DFT results

- B3 AlSb: r2SCAN+D4 average volume per atom 29.2 Å³/atom; vs measured: volume 28.86 Å³/atom (diffraction)